How well do first-principles methods describe C4H8Cl3NO (Cc)?

Volume
- calculated, r²SCAN+rVV10: 11.91 Å³/atom
- lab: 12.95 Å³/atom (185 K, diffraction)